Computed values

| formula | symmetry | system | theory | remark | volume [Å^3/atom] | measured |
|---|---|---|---|---|---|---|
| monoclinic Se4TeZr | C2/m | under biaxial strain of -1.5% in the (100) plane | r2SCAN+D3(BJ) | - | 26 | - |
| D022 Pt3V | I4/mmm | magnetic moments reversed on every other (101) plane | DFT-PBEsol | - | 14 | Pt3V (I4/mmm): volume 14.36 Å³/atom (diffraction) |
| Ga2Al2N3P | Cm | +2% uniaxial strain along [001] | PET-OMat-S (machine-learned potential) | - | 13 | - |
| cassiterite (tin(IV) oxide) | - | - | SCAN | - | 12 | volume 11.92 Å³/atom (diffraction) |
| rhombohedral BiCd2O6Sc | R3 | - | DFT-PBEsol | - | 13 | - |
| trigonal AlF6K2 | P-3m1 | external pressure of 15 GPa | DFT (LDA) | - | 10 | - |
| InMn2Rh3 | P4/mmm | - | DFT-PBEsol | - | 14 | - |
| hexagonal IrPd3 | P6_3/mmc | - | DFT-PBEsol | - | 14 | - |
| InGa2Al3N6 | P3m1 | -1.5% biaxial strain in the (0001) plane | SevenNet-0 (machine-learned potential) | - | 12 | - |
| tetragonal ordered TaMo0.75W0.25 | P4/mmm | - | PET-OMAD-S (machine-learned potential) | - | 16 | - |
| triclinic C4H5N3O2 | P1 | - | r2SCAN+D3(BJ) | - | 9 | volume 9.69 Å³/atom (105 K, diffraction) |
| antiperovskite Sc3InN | Pm-3m | +1% uniaxial strain along [001] | DFT-r2SCAN | - | 18 | unstrained Sc3InN (Pm-3m): volume 17.60 Å³/atom (diffraction) |
| cubic GaIrRhZn | F-43m | - | DFT (LDA) | - | 13 | - |
| trigonal La2LuO9Y3 | P3m1 | - | BEEF-vdW | - | 15 | - |
| rhombohedral Cu3In2Sn3 | R-3m | - | DFT-HSE06 | doubtful: it relaxed to a cell whose proportions differ from the given one's by over 8% | 21 | - |
| trigonal Cu2N2Ti | P-3m1 | - | DFT-r2SCAN | - | 10 | - |
| Ca3SiO | Pnma | at 4.5 GPa | PET-OMat-S (machine-learned potential) | - | 20 | Ca3SiO (Pnma) at ambient pressure: volume 20.98 Å³/atom (diffraction) |
| orthorhombic InNiPd4 | Cmmm | external pressure of 6 GPa | DFT-HSE06 | - | 15 | - |
| C4H16Cl4FeN2 | P21/c | at 2 GPa | r2SCAN+rVV10 | - | 10 | C4H16Cl4FeN2 (P21/c) at ambient pressure: volume 11.92 Å³/atom (173 K, diffraction) |
| hexagonal MgSeSnTe | P6_3mc | - | rev-vdW-DF2 | - | 31 | - |
| orthorhombic Na2Se3Si | Cmc2_1 | - | SCAN | doubtful: the cell isn't fully relaxed | 27 | - |
| Sr2PdLiAs2 | P-6m2 | -1% uniaxial strain along [010] | DFT-PBEsol | - | 23 | - |
| Nb6Pd3Au | Amm2 | - | PET-OMat-S (machine-learned potential) | - | 17 | - |
| orthorhombic ordered Mg0.5Zn0.5O | Pmmn | - | DFT-PBEsol | - | 10 | - |
| tetragonal LiPt4Sc5 | P4/mmm | - | DFT-PBEsol | - | 18 | - |
| hexagonal tungsten(IV) telluride (WTe2) | P-6m2 | - | rev-vdW-DF2 | - | 26 | - |
| Be2Ag4SiGeS8 | Amm2 | - | MS1 | - | 20 | - |
| triclinic C9H9NO2 | P-1 | under biaxial strain of +1.2% in the (001) plane | r2SCAN+D3(BJ) | - | 9 | unstrained C9H9NO2 (P-1): volume 9.22 Å³/atom (150 K, diffraction) |
| orthorhombic ordered Ga0.75Al0.25P0.25As0.75 | Pmm2 | +3% [100] uniaxial strain | DFT-HSE06 | - | 23 | - |
| trigonal BiBrPo | P3m1 | - | HSE06+D3 | - | 36 | - |
| trigonal Al6Cu3Pt | P3m1 | under biaxial strain of +2.4% in the (0001) plane | BEEF-vdW | - | 16 | - |
| FePt2Ni | Pmmm | - | EAM (force field) | - | 13 | - |